Relaxed structures from a DFT study of Ca on Zn's site in ZnS (F-43m)

They can include metastable forms and reference structures, such as a clean host or a free molecule. Learned potentials proposed many of the starting structures, and made any amorphous part.

A periodic cell (CaS27Zn26), relaxed in r2SCAN:
54
Lattice="-8.0852 0 8.0852 0 8.0852 8.0852 -8.0852 8.0852 0" pbc="T T T"
Zn -2.733 0.014 2.733
Zn -5.391 2.703 2.693
Zn -8.083 5.355 2.738
S -4.043 4.043 4.043
S -6.735 6.737 4.041
S -9.434 9.436 4.042
Zn -5.351 0.015 5.35
Zn -8.079 2.728 5.366
Zn -2.694 2.704 5.389
Zn -10.779 5.394 5.39
Zn -5.389 5.398 5.388
Zn -8.087 8.091 5.388
S -6.733 4.047 6.734
S -9.433 6.737 6.738
S -4.041 6.736 6.737
S -12.126 9.437 6.734
S -6.738 9.431 6.739
S -9.432 12.133 6.737
Zn -10.806 2.731 8.093
Zn -5.362 2.734 8.077
Zn -13.432 5.358 8.086
Zn -8.085 5.395 8.085
Zn -2.738 5.358 8.082
Zn -10.782 8.092 8.083
Zn -5.389 8.091 8.087
Zn -8.085 10.787 8.084
Ca -8.078 16.115 8.096
S -9.437 4.048 9.437
S -12.129 6.737 9.435
S -6.736 6.736 9.434
S -9.431 9.431 9.431
S -4.042 9.436 9.437
S -12.13 12.12 9.443
S -6.736 12.133 9.432
S -14.687 9.582 9.568
S -9.597 14.666 9.596
Zn -8.093 2.736 10.808
Zn -10.782 5.399 10.782
Zn -5.39 5.393 10.78
Zn -13.445 8.094 10.81
Zn -8.084 8.091 10.78
Zn -10.78 10.782 10.78
S -9.434 6.737 12.129
S -12.126 9.442 12.131
S -6.734 9.436 12.127
S -14.813 12.122 12.126
S -9.442 12.117 12.134
S -12.126 14.814 12.128
Zn -8.088 5.36 13.434
Zn -10.808 8.092 13.448
Zn -13.476 10.784 13.476
S -9.563 9.572 14.696
S -14.66 14.67 14.661
S -12.121 12.119 14.814

A periodic cell (CaS27Zn26, charge +2), relaxed in r2SCAN with forces of up to 0.15 eV/Å left:
54
Lattice="-8.0852 0 8.0852 0 8.0852 8.0852 -8.0852 8.0852 0" pbc="T T T"
Zn -2.706 2.894 0.203
Zn -0.144 2.705 2.57
Zn -5.33 2.724 2.755
Zn -5.237 7.799 2.849
Zn -10.792 8.072 2.774
S -9.431 9.465 4.039
S -3.994 4.114 4.09
S -6.779 6.747 4.064
Zn -3.029 7.82 5.056
Zn -7.882 2.894 5.38
Zn -10.774 5.395 5.396
Zn -5.291 5.509 5.404
Zn -13.4 8.072 5.378
Zn -8.109 8.157 5.412
Zn -10.753 10.819 5.417
Zn -5.41 10.756 5.434
S -6.656 4.281 6.731
S -9.453 6.783 6.716
S -12.131 9.464 6.738
S -6.723 9.424 6.773
S -9.391 12.174 6.782
S -3.91 6.789 6.862
S -8.916 1.83 7.256
Ca -0.819 7.26 7.266
Zn -5.516 2.704 7.939
Zn -8.076 5.552 8.094
Zn -10.758 8.156 8.06
Zn -8.048 10.797 8.123
Zn -5.321 13.368 8.093
Zn -5.36 8.177 8.165
Zn -10.889 13.245 8.282
S -7.448 1.466 8.721
S -12.108 6.748 9.392
S -9.398 9.423 9.447
S -9.439 4.28 9.515
S -6.692 6.792 9.477
S -3.97 9.471 9.493
S -12.28 11.93 9.476
S -6.691 12.109 9.479
S -9.604 14.585 9.666
Zn -8.006 8.176 10.809
Zn -10.736 10.757 10.76
Zn -8.076 13.368 10.849
Zn -13.474 13.468 10.781
Zn -10.766 5.509 10.877
S -14.778 11.931 11.977
S -12.194 9.429 12.061
S -12.129 14.776 12.129
S -6.679 9.471 12.199
S -9.449 12.039 12.198
S -9.309 6.789 12.26
Zn -15.976 13.244 13.368
S -14.591 14.585 14.651
S -12.057 12.039 14.805

A periodic cell (CaS64Zn63), relaxed in r2SCAN:
128
Lattice="-10.7802 0 10.7802 0 10.7802 10.7802 -10.7802 10.7802 0" pbc="T T T"
Zn -5.388 5.389 0.01
Zn -5.393 2.699 2.696
Zn -8.085 5.391 2.695
Zn -2.697 5.395 2.697
Zn -5.389 8.087 2.696
S -4.043 4.043 4.044
S -6.738 6.737 4.042
S -9.431 9.43 4.04
S -12.131 12.13 4.041
Zn -5.39 0.013 5.39
Zn -8.085 2.699 5.388
Zn -2.696 2.699 5.392
Zn -10.771 5.389 5.393
Zn -5.39 5.393 5.39
Zn -0.01 5.39 5.388
Zn -13.478 8.085 5.395
Zn -8.085 8.087 5.391
Zn -2.697 8.086 5.389
Zn -10.782 10.783 5.388
Zn -5.39 10.773 5.391
Zn -8.084 13.478 5.394
S -6.737 4.043 6.737
S -9.429 6.737 6.737
S -4.042 6.737 6.738
S -12.127 9.434 6.737
S -6.737 9.429 6.737
S -14.823 12.131 6.737
S -9.435 12.126 6.737
S -12.131 14.824 6.738
Zn -8.03 -0.002 8.03
Zn -10.783 2.744 8.04
Zn -5.388 2.699 8.084
Zn -13.477 5.394 8.084
Zn -8.084 5.395 8.083
Zn -2.695 5.391 8.085
Zn -16.166 8.085 8.083
Zn -10.78 8.086 8.084
Zn -5.392 8.086 8.084
Zn -13.477 10.783 8.084
Zn -8.085 10.782 8.084
Zn -10.781 13.478 8.084
Zn -5.393 13.478 8.084
Zn -8.084 16.167 8.083
S -9.429 4.044 9.43
S -12.127 6.737 9.434
S -6.737 6.737 9.43
S -14.824 9.434 9.434
S -9.432 9.431 9.433
S -4.041 9.429 9.432
S -17.52 12.13 9.429
S -12.128 12.127 9.433
S -6.737 12.126 9.435
S -14.823 14.824 9.43
S -9.434 14.823 9.435
S -12.129 17.522 9.431
Zn -13.522 2.745 10.778
Zn -8.038 2.748 10.783
Zn -10.78 5.391 10.78
Zn -5.393 5.39 10.77
Zn -2.753 8.032 10.786
Zn -13.477 8.086 10.78
Zn -8.084 8.086 10.78
Zn -16.173 10.783 10.779
Zn -10.78 10.782 10.78
Zn -5.388 10.782 10.781
Zn -13.477 13.478 10.779
Zn -8.084 13.478 10.781
Zn -10.781 16.175 10.78
Ca -10.776 21.529 10.787
S -12.131 4.044 12.132
S -14.824 6.737 12.131
S -9.433 6.737 12.127
S -17.52 9.43 12.13
S -12.128 9.432 12.128
S -6.737 9.433 12.128
S -14.823 12.126 12.126
S -9.432 12.127 12.128
S -4.042 12.129 12.133
S -17.489 14.85 12.137
S -12.126 14.823 12.126
S -6.737 14.823 12.131
S -14.856 17.483 12.139
S -9.431 17.522 12.13
S -20.058 12.286 12.283
S -12.299 20.043 12.299
Zn -10.778 2.749 13.523
Zn -8.084 5.395 13.477
Zn -10.78 8.086 13.477
Zn -5.395 8.085 13.478
Zn -18.816 10.789 13.525
Zn -13.476 10.782 13.476
Zn -8.084 10.782 13.477
Zn -2.751 10.778 13.531
Zn -16.167 13.478 13.476
Zn -10.78 13.478 13.476
Zn -13.477 16.167 13.477
Zn -10.787 18.811 13.533
S -12.131 6.737 14.824
S -14.824 9.43 14.824
S -9.433 9.433 14.824
S -12.126 12.126 14.824
S -6.737 12.131 14.824
S -14.823 14.82 14.824
S -9.429 14.823 14.823
S -17.518 17.516 14.823
S -17.488 12.137 14.853
S -20.204 14.85 14.852
S -12.138 17.482 14.857
S -14.855 20.203 14.856
Zn -8.083 8.085 16.166
Zn -10.78 10.782 16.172
Zn -13.476 13.478 16.168
Zn -16.171 16.171 16.171
S -12.129 9.429 17.52
S -14.85 12.136 17.491
S -9.428 12.129 17.519
S -17.517 14.82 17.519
S -12.136 14.847 17.492
S -20.202 17.484 17.485
S -14.822 17.515 17.519
S -17.486 20.203 17.486
Zn -10.774 8.033 18.808
Zn -13.523 10.787 18.819
S -20.043 20.044 20.043
S -12.278 12.28 20.064
S -14.849 14.848 20.205
S -17.484 17.483 20.203
Zn -18.808 18.812 21.554

A periodic cell (CaS27Zn26), relaxed in HSE06:
54
Lattice="-8.0852 0 8.0852 0 8.0852 8.0852 -8.0852 8.0852 0" pbc="T T T"
Zn -2.733 0.014 2.733
Zn -5.391 2.703 2.693
Zn -8.083 5.355 2.738
S -4.043 4.043 4.043
S -6.735 6.737 4.041
S -9.434 9.436 4.042
Zn -5.351 0.015 5.35
Zn -8.079 2.728 5.366
Zn -2.694 2.704 5.389
Zn -10.779 5.394 5.39
Zn -5.389 5.398 5.388
Zn -8.087 8.091 5.388
S -6.733 4.047 6.734
S -9.433 6.737 6.738
S -4.041 6.736 6.737
S -12.126 9.437 6.734
S -6.738 9.431 6.739
S -9.432 12.133 6.737
Zn -10.806 2.731 8.093
Zn -5.362 2.734 8.077
Zn -13.432 5.358 8.086
Zn -8.085 5.395 8.085
Zn -2.738 5.358 8.082
Zn -10.782 8.092 8.083
Zn -5.389 8.091 8.087
Zn -8.085 10.787 8.084
Ca -8.078 16.115 8.096
S -9.437 4.048 9.437
S -12.129 6.737 9.435
S -6.736 6.736 9.434
S -9.431 9.431 9.431
S -4.042 9.436 9.437
S -12.13 12.12 9.443
S -6.736 12.133 9.432
S -14.687 9.582 9.568
S -9.597 14.666 9.596
Zn -8.093 2.736 10.808
Zn -10.782 5.399 10.782
Zn -5.39 5.393 10.78
Zn -13.445 8.094 10.81
Zn -8.084 8.091 10.78
Zn -10.78 10.782 10.78
S -9.434 6.737 12.129
S -12.126 9.442 12.131
S -6.734 9.436 12.127
S -14.813 12.122 12.126
S -9.442 12.117 12.134
S -12.126 14.814 12.128
Zn -8.088 5.36 13.434
Zn -10.808 8.092 13.448
Zn -13.476 10.784 13.476
S -9.563 9.572 14.696
S -14.66 14.67 14.661
S -12.121 12.119 14.814

A periodic cell (CaS27Zn26, charge +2), relaxed in HSE06:
54
Lattice="-8.0852 0 8.0852 0 8.0852 8.0852 -8.0852 8.0852 0" pbc="T T T"
Zn -2.702 2.881 0.2
Zn -0.137 2.689 2.569
Zn -5.326 2.73 2.759
Zn -5.259 7.807 2.826
Zn -10.794 8.067 2.77
S -9.438 9.463 4.04
S -3.996 4.131 4.089
S -6.785 6.747 4.066
Zn -3.034 7.832 5.051
Zn -2.673 2.743 5.413
Zn -7.887 2.881 5.383
Zn -10.767 5.392 5.403
Zn -5.303 5.51 5.413
Zn -13.402 8.067 5.376
Zn -8.109 8.154 5.41
Zn -5.411 10.761 5.442
S -6.666 4.269 6.743
S -9.45 6.784 6.72
S -12.131 9.463 6.732
S -6.726 9.424 6.773
S -9.389 12.176 6.782
S -3.91 6.796 6.866
S -8.902 1.803 7.271
Ca -0.827 7.237 7.259
Zn -5.516 2.69 7.947
Zn -8.07 5.557 8.1
Zn -10.76 8.154 8.061
Zn -8.045 10.798 8.125
Zn -5.327 13.372 8.093
Zn -5.359 8.182 8.167
Zn -10.888 13.248 8.281
S -7.442 1.446 8.725
S -12.105 6.748 9.385
S -9.397 9.424 9.444
S -9.426 4.269 9.505
S -6.686 6.797 9.484
S -3.973 9.473 9.498
S -12.279 11.932 9.473
S -6.689 12.108 9.481
S -9.592 14.601 9.648
Zn -8.004 8.182 10.811
Zn -10.728 10.762 10.759
Zn -8.076 13.373 10.842
Zn -13.471 13.466 10.785
Zn -10.758 5.51 10.866
S -12.206 9.44 12.048
S -14.783 11.933 11.977
S -12.123 14.769 12.133
S -6.673 9.473 12.197
S -9.445 12.044 12.197
S -9.305 6.796 12.26
Zn -15.977 13.247 13.369
S -14.609 14.601 14.664
S -12.057 12.043 14.81

A periodic cell (CaS27Zn26, charge +2), relaxed in DD-RSH-CAM with forces of up to 0.16 eV/Å left:
54
Lattice="-8.0852 0 8.0852 0 8.0852 8.0852 -8.0852 8.0852 0" pbc="T T T"
Zn -2.697 2.879 0.204
Zn -0.132 2.668 2.554
Zn -5.321 2.73 2.764
Zn -5.296 7.839 2.789
Zn -10.79 8.068 2.773
S -9.438 9.47 4.044
S -3.995 4.144 4.089
S -6.784 6.753 4.068
Zn -3.031 7.866 5.054
Zn -2.669 2.756 5.416
Zn -7.883 2.878 5.389
Zn -10.768 5.391 5.402
Zn -5.297 5.522 5.424
Zn -13.399 8.067 5.38
Zn -8.11 8.153 5.41
Zn -5.412 10.761 5.442
S -9.453 6.785 6.717
S -12.127 9.47 6.731
S -6.663 4.271 6.753
S -6.727 9.423 6.775
S -9.386 12.194 6.786
S -3.893 6.81 6.874
Ca -0.839 7.218 7.247
S -8.906 1.78 7.267
Zn -5.53 2.669 7.952
Zn -8.07 5.558 8.1
Zn -10.761 8.153 8.06
Zn -8.045 10.8 8.125
Zn -5.321 13.37 8.095
Zn -5.355 8.181 8.169
Zn -10.9 13.24 8.287
S -7.459 1.399 8.708
S -12.103 6.753 9.386
S -9.396 9.423 9.443
S -9.417 4.271 9.507
S -6.685 6.798 9.485
S -3.97 9.474 9.501
S -12.293 11.917 9.476
S -6.686 12.108 9.484
S -9.588 14.601 9.646
Zn -8.002 8.181 10.815
Zn -10.727 10.761 10.758
Zn -8.073 13.37 10.849
Zn -13.472 13.463 10.784
Zn -10.747 5.523 10.872
S -12.223 9.451 12.031
S -14.78 11.918 11.963
S -12.124 14.767 12.131
S -6.67 9.474 12.2
S -9.448 12.04 12.202
S -9.296 6.81 12.278
Zn -15.97 13.239 13.356
S -14.611 14.601 14.668
S -12.053 12.039 14.807

A periodic cell (CaS27Zn26), relaxed in DD-RSH-CAM:
54
Lattice="-8.0852 0 8.0852 0 8.0852 8.0852 -8.0852 8.0852 0" pbc="T T T"
Zn -2.719 2.728 0.01
Zn -2.734 0.016 2.733
Zn -5.392 2.706 2.693
Zn -0.01 2.732 2.721
Zn -8.083 5.354 2.74
S -4.042 4.047 4.043
S -6.738 6.74 4.041
S -9.435 9.437 4.044
Zn -5.352 0.017 5.351
Zn -8.075 2.727 5.367
Zn -2.694 2.706 5.39
Zn -10.778 5.394 5.392
Zn -5.39 5.401 5.387
Zn -8.088 8.092 5.389
Zn -5.392 10.781 5.392
S -6.734 4.051 6.734
S -9.432 6.74 6.738
S -4.043 6.738 6.738
S -12.125 9.438 6.734
S -6.74 9.431 6.741
S -9.432 12.135 6.738
Zn -5.364 2.732 8.074
Zn -13.43 5.355 8.087
Zn -8.085 5.398 8.085
Zn -2.74 5.355 8.081
Zn -10.781 8.092 8.082
Zn -5.39 8.091 8.087
Zn -8.086 10.787 8.084
Ca -8.077 16.114 8.096
S -9.436 4.051 9.436
S -12.129 6.74 9.432
S -6.737 6.739 9.433
S -9.429 9.431 9.43
S -4.045 9.437 9.436
S -12.133 12.118 9.445
S -6.738 12.135 9.432
S -14.696 9.568 9.559
S -9.588 14.673 9.588
Zn -10.783 5.402 10.781
Zn -5.391 5.395 10.779
Zn -13.443 8.091 10.812
Zn -8.083 8.092 10.78
Zn -10.778 10.781 10.779
S -9.432 6.739 12.128
S -12.125 9.444 12.131
S -6.734 9.437 12.125
S -14.81 12.119 12.123
S -9.443 12.116 12.137
S -12.127 14.811 12.129
Zn -8.089 5.357 13.431
Zn -10.808 8.089 13.448
S -9.551 9.558 14.706
S -14.668 14.675 14.669
S -12.119 12.117 14.812
